First-principles data

optB88-vdW predicts that Mo on the Cd site in cinnabar-phase cadmium telluride (site fraction 1/12) (remark: doubtful: it includes the strain energy of another functional's geometry) has a ΔE_sub of 2.54 eV.

PBEsol predicts that a film with its surfaces parallel to the (001) planes of Pt2Ta (~8 Å slab cut parallel to the {11-20} planes of the hexagonal parent structure) has an electronic density of states near the Fermi level (within about 0.2 eV) of 0.511 states/eV per atom.

HSE06 gives gallium niobate in #12 an a-axis lattice constant of 12.48 Å, a unit cell dimension b of 3.784 Å and a c of 6.606 Å. Measurements on it find a = 12.66, b = 3.792, c = 6.615 Å (diffraction, on the paper's own axes).

LDA predicts that P substituting for N (site 2 of 5) in In3Ga3N5As in P3m1 (1 in 20) (remark: doubtful: it includes the strain energy of another functional's geometry) has a ΔE_sub of 1.47 eV.